| Crystal | Symmetry | Case | Functional | Remark | Result | experiment |
|---|---|---|---|---|---|---|
| Rh2NiGe | Fm-3m, no. 225 | (110)-oriented surface, thickness t = 6.2 Å | SOGGA | doubtful: it includes the strain energy of another functional's geometry | surface energy per unit area 1.98 J m⁻² | - |
| Hf2Zr2TaS10 | P-3m1 | neutral S vacancy (site 2 of 5), 45-atom cell, from the pure elements | DFT (r2SCAN) | doubtful: it includes the strain energy of another functional's geometry | defect formation enthalpy ΔH_f 2.53 eV | - |
| BaPd2Ga | Pmmn, no. 59 | - | DFT (r2SCAN) | - | average volume per atom 23.6 Å3/atom | - |
| KHSe3 | P-1 | (001) surface, 18.9 Å film | DFT (PBEsol) | - | separation of the film's two opposite outermost atomic planes 17.89 Å; minimum interatomic distance 1.488 Å | - |
| TiRhAs | Pnma, no. 62 | - | DFT (PBEsol) | doubtful: the average over energy may be far from the value at the Fermi level itself, and can even change the other way | density of electronic states g(E) within roughly 0.4 eV on either side of the Fermi level 0.467 states/eV per atom | - |
| ordered Ta0.5Nb1.5O5 | P1, no. 1 | neutral O monovacancy (site 9 of 10), 28-atom simulation cell, with respect to the elemental phases | DFT (r2SCAN) | - | defect formation enthalpy ΔH_f 5.81 eV | - |
| CaAsSe3 | P1, no. 1 | - | MS-B86bl | doubtful: it includes the strain energy of another functional's geometry | formation energy from the elements -0.77 eV/atom | - |
| Ag8In | I4/mmm | (001) surface, 6.2 Å film | HSEsol | doubtful: it includes the strain energy of another functional's geometry | surface energy per unit area 1.01 J m⁻² | - |
| CsKIn2I4 | P2/m | - | hybrid DFT (HSE06) | - | calculated largest spacing between adjacent energy levels near the Fermi level 2.979 eV; calculated E_LUMO − E_HOMO 2.979 eV | - |
| CdHfF6 | Fm-3m, no. 225 | (001)-oriented surface, thickness t = 8.4 Å | r2SCAN+D3(BJ)-ATM | - | electron affinity χ 4.13 eV | - |
| TaMoS2Se2 | P2/m | sheet, 1 layer | HSE06+D3(BJ) | - | calculated VBM–CBM gap 0.00 eV | - |
| BeCdSSe | P3m1, no. 156 | - | PET-OMAD-S (machine-learned potential) | - | shear modulus (VRH average) 25.18 GPa; Young's modulus (Voigt–Reuss–Hill average) 66.60 GPa; single-crystal elastic constant C11 83.00 GPa; single-crystal elastic constant C12 44.71 GPa; single-crystal elastic constant C13 42.49 GPa; single-crystal elastic constant C33 156.6 GPa | - |
| SrZn2InGa | I4mm, no. 107 | - | hybrid DFT (HSE06) | - | calculated VBM–CBM gap 0.00 eV | - |
| Ag4Zn3 | Cmmm, no. 65 | neutral Zn monovacancy, supercell size: 28 atoms, chemical potential limit: Zn-rich | PET-MAD-S 1.6 (machine-learned potential) | - | defect formation enthalpy ΔH_f 0.73 eV | - |
| SrTiN2 | P4/nmm, no. 129 | (100)-oriented surface, thickness t = 5.8 Å | HSE12+SOC | - | calculated VBM–CBM gap 2.68 eV | bulk SrTiN2 (P4/nmm): band gap = 1.63 eV (polycrystal, optical absorption edge) |
| TiRuGe | Pnma, no. 62 | Si dopant on a Ge site, 1-in-8 replacement | hybrid DFT (HSE06) | doubtful: the cell isn't fully relaxed | density of electronic states g(E) within roughly 0.4 eV on either side of the Fermi level 0.192 states/eV per atom | - |